First-principles data

[PBE+U] Co1 K2 O4 Zn2 (C2/c): E_form = -1.6 eV atom⁻¹
[LDA] Br1 F5 Li6 (P2/m), P = 2 GPa (remark: doubtful): hole effective mass mh* harmonically averaged over directions = 0.550 m_e
[PBE] K2NaFeF6 double perovskite, at the lattice parameters of Rb2NaFeF6: max. atomic spin moment ms = 4.156 μ_B
[r2SCAN] Bi3 Sb1 Te6, 2D form, uniaxial strain of +2% parallel to the shortest primitive vector, no Poisson relaxation (remark: doubtful): E_vac − E_VBM = 5.5 eV
[PET-MAD-S 1.6 (machine-learned potential)] zinc-blende gallium(III) phosphide (F-43m), applied [110]–[001] shear of +3% (remark: without LO-TO splitting): highest Γ-point phonon frequency = 357 cm^-1 [measured: unstrained GaP (zinc blende, F-43m): highest zone-centre phonon 367 cm⁻¹ (Raman spectroscopy)]
[LDA] Ta4Ru2N3 (C2/m) (remark: doubtful: it includes the strain energy of another functional's geometry): E_form = -0.8 eV atom⁻¹
[PET-MAD-S 1.6 (machine-learned potential)] Ge3 N8 Pb1 Si2 (Pm), [010] axis strained uniaxially by -2.4%: volume = 12 Å3/atom
[PBE] Al3P2As (P3m1), +1% uniaxial strain along [0001]: theoretical VBM–CBM gap = 1.3 eV
[PBEsol] Si4 Ti3 V1 (Pmmm), [100] axis strained uniaxially by -2.4%: volume = 14 Å3/atom
[LDA] Ba1 Pt2 S3 (P4_12_12): theoretical VBM–CBM gap = 0.9 eV
[GFN1-xTB (tight binding)] 2H-WSSe (P6_3mc): incompressibility = 60 GPa
[HSEsol] Au1 Cu1 Hg1 I4 (P222), at the lattice parameters of AgCuHgI4: theoretical smallest direct gap = 1.305 eV
[LDA] WC-type molybdenum monophosphide, [0001] axis strained uniaxially by -2.4%: electronic density of states near the Fermi level (within about 0.2 eV) = 0.409 states/eV per atom, Fermi velocity averaged over the Fermi surface = 6.030 10⁵ m/s, strain energy = 11.09 meV per atom, uniaxial stress (+ tensile, − compressive) = -10.48 GPa
[PBEsol] CsCl-type ScAl, under biaxial strain of -1.2% in the (001) plane: theoretical VBM–CBM gap = 0.0 eV
[PET-OMat-S (machine-learned potential)] ordered Cs0.5Rb0.5Fe2As2 (Cmmm): volume = 22 Å3/atom
[SCAN] Cl1 F1 Pb1 (P6_3/mmc), [0001] axis strained uniaxially by -1% (remark: doubtful): CBM effective mass = 0.59 m_e
[LDA] As2 In3 P1 (Imm2): volume = 27 Å3/atom
[PBE+D3(BJ)] CdCl2 (cadmium(II) chloride) (R-3m), under biaxial strain of +1% in the (0001) plane: CBM effective mass = 0.38 m_e
[PBEsol] Nb4C3Si MAX phase: lowest optical-branch frequency at the BZ center (negative for an imaginary mode) = 65.39 cm^-1
[PBEsol] ordered Co2Ge0.75Si0.25 (Pmm2): ρ = 9.108 g/cc, mean nearest-neighbor separation = 2.315 Å, unit-cell edge length a = 3.922 Å, unit-cell parameter b = 4.906 Å, c = 6.797 Å, d_avg (Co site to first-shell neighbours) = 2.513 Å
[PBEsol] Al4P2AsSb (P-42m) (remark: without LO-TO splitting): highest Γ-point phonon frequency = 395 cm^-1
[PBE] ordered Sc0.8Ga0.2N (R-3m): theoretical VBM–CBM gap = 0.4 eV
[PBEsol] Cu5AgSn2 (Pmm2), on the lattice of Cu5NiSn2: theoretical VBM–CBM gap = 0.0 eV
[PBE] Cd2 Cr1 Mn1 Pt2 (R3m) (remark: not the ground state): ρ = 9.715 g/cc, mean nearest-neighbor separation = 2.709 Å, unit-cell edge length a = 4.448 Å, c = 21.60 Å, ⟨d⟩ from the Mn site to its 10 NNs = 2.969 Å